Computed values

compound, space group, case, measured, functional, volume [Å³ per atom]
Ni2PtCo, Cmmm, -, -, EAM (force field), 12
MnFe2Al, I4/mmm, -1% biaxial strain in the (100) plane, -, PET-OMat-S (machine-learned potential), 11
SnSrO3, R-3, -, SnSrO3 (Pnma): volume 13.13 Å³/atom (diffraction), GGA-PBE, 16
Pd3Rb2Se4, Fddd, uniaxial strain ∥ [010]: +1%, -, r²SCAN, 27
kyanite (Al2SiO5), -, -, volume 9.17 Å³/atom (diffraction), r²SCAN, 9
rh-In2O3, -, ε_biax = +1.5% in the (0001) plane, unstrained In2O3 (R-3c): volume 12.61 Å³/atom (diffraction), GGA-PBEsol, 13
TaLuO4, P-4m2, -, TaLuO4 (P2/c): volume 11.92 Å³/atom (diffraction), PET-MAD-S 1.6 (machine-learned potential), 11
α-GeTe, R3m, at 6 GPa, GeTe (Fm-3m) at ambient pressure: volume 27.27 Å³/atom (diffraction), LDA, 23
NiCoPd2O4, P2/m, uniaxial strain ∥ [001]: -3%, -, PET-OMat-S (machine-learned potential), 11
monoclinic NiP2, C2/c, ε_biax = +1.6% in the (100) plane, unstrained NiP2 (C2/c): volume 14.59 Å³/atom (diffraction), LDA, 14
CuAu-ordered GaInP2, -, -, -, LDA, 22
Cu2Cd2N, P4/mmm, at 6 GPa, -, r²SCAN, 15